Calculated properties

- wurtzite CdSe (P63mc), +3% uniaxial strain along [0001]: MACE-MPA-0 (machine-learned potential) wavenumber of the lowest-lying optical phonon at the Brillouin zone centre (negative if imaginary) 36.36 cm-1
- HfZrTi$_{2}$O$_{8}$ (hafnium zirconium titanium oxide) (No. 25): GW (G0W0 from PBE) computed minimum direct energy gap 3.936 eV
- Y$_{3}$Si$_{2}$Br (No. 164): LDA computed band gap 0.0 eV
- zincblende ZnS: revPBE+D3(BJ) isotropic shear modulus μ (Hill approximation) 31.67 GPa, Young's modulus E in the Hill approximation 83.74 GPa, stiffness matrix element C11 102.9 GPa, stiffness matrix element C12 66.32 GPa, stiffness matrix element C44 45.74 GPa [measured: shear modulus 33 GPa (cubic, polycrystal, 293 K), Young's modulus 75 GPa (zincblende), C11 98.1 GPa (zinc blende), C12 62.7 GPa (zinc blende), C44 45.58 GPa (zincblende)]
- Ag$_{2}$HBr (No. 129): PBE+D3 E$_{f}$ -0.1 eV per atom
- Mn$_{2}$PdCu$_{3}$O$_{6}$ (manganese palladium copper oxide) (No. 5): PBE+U E$_{f}$ -1.2 eV per atom
- Na$_{2}$PbO$_{2}$ (sodium lead oxide) (No. 15): MACE-MPA-0 (machine-learned potential) E$_{f}$ -1.3 eV per atom
- Co-Ni-Cu compound Co$_{2}$NiCu (No. 160), (10$\bar{1}$0) plane strained biaxially by +2.4%, remaining dimensions unchanged: GGA-PBEsol average nearest-neighbor distance 2.450 Å, minimum distance from Ni to its nearest neighbors 2.474 Å, maximum distance from Ni to its first-shell neighbors 2.566 Å
- fluorite IrO$_{2}$: GGA-PBE (remark: doubtful: the cell is unstable against strain in DFT) stiffness matrix element C11 475.7 GPa, stiffness matrix element C12 185.8 GPa, stiffness matrix element C44 -17.51 GPa
- TaS$_{2}$ (tantalum sulfide), atomically thin sheet, biaxial in-plane strain ε = -2.4%: GGA-PBE (remark: without LO-TO splitting) highest optical phonon frequency at Γ 394 cm-1
- L12 GaFe$_{3}$ (No. 221): revTPSS D(E) averaged from about 0.2 eV below to about 0.2 eV above E$_{F}$ 0.435 states/eV per atom, average Fermi velocity 2.954 10⁵ m/s, spin polarization ratio near the Fermi energy -34.66 %, largest local spin magnetic moment μ$_{spin}$ 2.352 μ_B [measured: GaFe3 (Fm-3m): ordered moment 2.5 μB (for Fe)]
- LiRu$_{2}$CuO$_{6}$ (lithium ruthenium copper oxide) (No. 155): AM05 E$_{f}$ -1.1 eV per atom